DFT results

Calculations on SrVO3 [P21/m, No. 11] with DFT-PBEsol yield a calculated bandgap energy of 0.00 eV.
Calculations on antiferrodistortive strontium titanium trioxide (under biaxial strain of -2% in the (001) plane) with DFT-PBEsol (remark: without LO-TO splitting) yield a top zone-centre optical mode of 840 cm⁻¹. When unstrained SrTiO3 (cubic perovskite, Pm-3m) is measured, the highest zone-centre phonon is 546 cm⁻¹ (earlier experimental reports).
Calculations on Rb2SnClBr5 [I4mm, No. 107] with rev-vdW-DF2 (remark: doubtful) yield a harmonic mean of the directional hole effective masses of 1.058 mₑ.
Calculations on Zr4N3 [Cmmm] (+2.4% biaxial strain in the (001) plane, other dimensions held) with OFR2 yield a DOS within ~0.2 eV of E_F of 0.436 states/eV per atom.